DFT results

crystal, symmetry, system, functional, result, measured
Ba2CaSi4P6, P21/m, no spin, DFT (r2SCAN), calculated least direct gap 0.82 eV, -
RuSi₂, Cmce, -, hybrid DFT (HSE06), calculated least direct gap 1.14 eV; calculated band gap with spin-orbit coupling 1.13 eV, -
Mo₂TeSe₃, P3m1, -, hybrid DFT (HSE06), calculated least direct gap 1.35 eV; calculated band gap with spin-orbit coupling 1.05 eV, "Mo2TeSe3 (alloy, P63/mmc): optical gap 1.42 eV (1 layer, photoluminescence peak)"
Na₃LaO₃, Pm3̄m, -, hybrid DFT (HSE06), calculated least direct gap 2.33 eV, -